α-Ta2C [P-3m1], +3% uniaxial strain along [0001], other dimensions held; PBE (remark: doubtful); ⟨vF⟩ 3.842 10⁵ m/s
BaGe [Cmcm]; PBE (remark: doubtful); ⟨vF⟩ 3.455 10⁵ m/s
cubic ReO₃; r2SCAN; ⟨vF⟩ 8.869 10⁵ m/s; Drude plasma energy ħω_p averaged over directions 5.891 eV; product of resistivity and electron mean free path, averaged over directions 12.85 10⁻¹⁶ Ω m²; vs experiment: plasma energy = 5.5 eV
PtCuAl2 [P-6m2]; vdW-DF-C09 (remark: doubtful); ⟨vF⟩ 6.743 10⁵ m/s